Computed values

DFT (r2SCAN) predicts that Co substituting for Cu in Ca2YCu2 [P4/mbm] (1 in 12) has a unit-cell parameter a of 7.434 Å, a unit-cell parameter c of 4.489 Å, a mean shortest interatomic distance from the doping site of 2.413 Å and a change in average atomic volume of -0.934 %.
DFT (r2SCAN) predicts that a Bi-on-Sn substitution in kesterite copper zinc tin selenide [I-4] (1/4 substitution) has a unit-cell parameter a of 5.724 Å, a unit-cell parameter c of 11.44 Å, a mean dopant-site bond length (CN = 4) of 2.759 Å and a change in average atomic volume of 1.301 %.
HSE06+D3 gives VMoO5 [P4/n] a unit-cell parameter a of 6.611 Å and a unit-cell parameter c of 4.445 Å. In the lab, VMoO5 (P4/n) shows a = 6.608 Å.
DFT (r2SCAN) gives monoclinic Ca6Ge2O [P21/c] a unit-cell parameter a of 6.782 Å, a b of 6.906 Å and a unit-cell parameter c of 11.78 Å.
DFT (r2SCAN) gives Sc2Cu3Al [P63/mmc] a unit-cell parameter a of 5.145 Å and a unit-cell parameter c of 8.071 Å.
DFT (r2SCAN) gives a Cu-on-Zn substitution (site 2 of 3) in orthorhombic Ba-Zn-In-Sn compound Ba2Zn4In3Sn [C222] (1/12 substitution) a unit-cell parameter a of 6.623 Å, a b of 6.652 Å, a unit-cell parameter c of 11.54 Å, a mean dopant-site bond length (CN = 4) of 2.680 Å and a change in average atomic volume of -0.451 %.
DFT (r2SCAN) predicts that a Nb-on-Ta substitution (site 2 of 3) in trigonal tantalum manganese gallium carbide (Ta3MnGa2C2) [P3m1] (1/12 substitution) has a unit-cell parameter a of 3.097 Å, a unit-cell parameter c of 13.20 Å, a mean dopant-site bond length (CN = 3) of 2.196 Å and a change in average atomic volume of 0.145 %.
DFT (r2SCAN) gives orthorhombic Hf-Ir-Ga compound Hf5IrGa2 [Fmmm] a unit-cell parameter a of 9.731 Å, a b of 9.740 Å and a unit-cell parameter c of 12.98 Å.
DFT (PBEsol) predicts that a Si-on-Fe substitution in L12-ordered Fe3Pt (1/24 substitution) has a unit-cell parameter a of 3.667 Å, a mean dopant-site bond length (CN = 12) of 2.591 Å and a change in average atomic volume of -0.558 %.
DFT (r2SCAN) gives Zn8S5Se3 [R3m] a unit-cell parameter a of 3.883 Å and a unit-cell parameter c of 76.23 Å.
DFT (r2SCAN) predicts that hexagonal yttrium disilicide has a unit-cell parameter a of 4.079 Å and a unit-cell parameter c of 3.982 Å. Experimentally, it has a = 3.85, c = 4.14 Å (diffraction).
DFT (r2SCAN) gives Si substituting for N (next to 2 Ga and 4 Sc) in Sc3GaN4 [Cmmm] (6.25% Si) a unit-cell parameter a of 6.252 Å, a b of 9.409 Å, a unit-cell parameter c of 3.190 Å, a mean dopant-site bond length (CN = 6) of 2.525 Å and a change in average atomic volume of 6.494 %.